DFT results

Calculations on Bi replacing Mn in thallium copper manganese selenide (TlCuMnSe2) (space group I-4m2) (sublattice concentration 1/5) with HSE (remark: not the ground state) yield a calculated widest DOS gap near the Fermi level EF of 0.893 eV, a calculated HOMO-LUMO gap of 0.893 eV, a net μ_spin per cell of 19 μ_B and a max. atomic spin moment ms of 4.461 μ_B.
With M06-SX, we obtain for Cl substituting for O (site 3 of 3) in LiLaC2O6 (space group C2/c) (1 in 24) a calculated widest DOS gap near the Fermi level EF of 3.438 eV, a calculated HOMO-LUMO gap of 3.438 eV, a net μ_spin per cell of 1 μ_B and a max. atomic spin moment ms of 0.362 μ_B.
With HSE, we obtain for ordered Ga0.5Al1.5BAs3 (space group P3m1) a calculated widest DOS gap near the Fermi level EF of 0.904 eV and a calculated HOMO-LUMO gap of 0.904 eV.
Calculations on Si replacing C (4-fold site) in CaC2-III (sublattice concentration 1/48) with revPBE0 yield a calculated widest DOS gap near the Fermi level EF of 2.981 eV and a calculated HOMO-LUMO gap of 2.981 eV.
With HSE, we obtain for a neutral S vacancy defect (next to 2 Pt and 1 Ti) in titanium tin platinum sulfide (TiSnPtS6) (space group Cm) (periodic cell with 27 atoms) a calculated widest DOS gap near the Fermi level EF of 0.866 eV and a calculated HOMO-LUMO gap of 0.866 eV.
Calculations on a neutral Cd vacancy (site 3 of 3) in MgCd3S3Se (space group P3m1) (32-atom cell) with TASK (remark: doubtful) yield a calculated widest DOS gap near the Fermi level EF of 2.857 eV.
With SCAN0, we obtain for ZrRb2Cl4Br2 (space group I4/m) a calculated widest DOS gap near the Fermi level EF of 5.467 eV and a calculated HOMO-LUMO gap of 5.467 eV. In experiments on ZrRb2Cl4Br2 (alloy, Fm-3m), the optical gap is 3.78 eV (optical band gap).
With AM05, we obtain for N substituting for O (4-fold site) in SrAuO2 (space group C2/m) (1 in 12) (remark: doubtful) a calculated widest DOS gap near the Fermi level EF of 0.829 eV.
With GGA-PBEsol, we obtain for In replacing Mg (site 1 of 3) in Cd3Mg3S4Te2 (space group Cm) (sublattice concentration 1/9) (remark: doubtful) a calculated widest DOS gap near the Fermi level EF of 0.476 eV.
Calculations on a neutral N vacancy (site 5 of 8) in Sc3In3Ga2N8 (space group Cm) (48-atom cell) with HSE yield a calculated widest DOS gap near the Fermi level EF of 1.527 eV and a calculated HOMO-LUMO gap of 0.000 eV.
With r²SCAN, we obtain for Sr replacing K (3-fold site) in potassium niobium arsenide (K7NbAs4) (space group Pmn21) (sublattice concentration 1/14) a calculated widest DOS gap near the Fermi level EF of 0.876 eV and a calculated HOMO-LUMO gap of 0.355 eV. When undoped K7NbAs4 (Pmn21) is measured, the band gap is 1.8 eV.
Calculations on Sn2TiS2Se4 (space group Cm) with HSE06+D3(BJ) yield a calculated widest DOS gap near the Fermi level EF of 0.712 eV and a calculated HOMO-LUMO gap of 0.712 eV.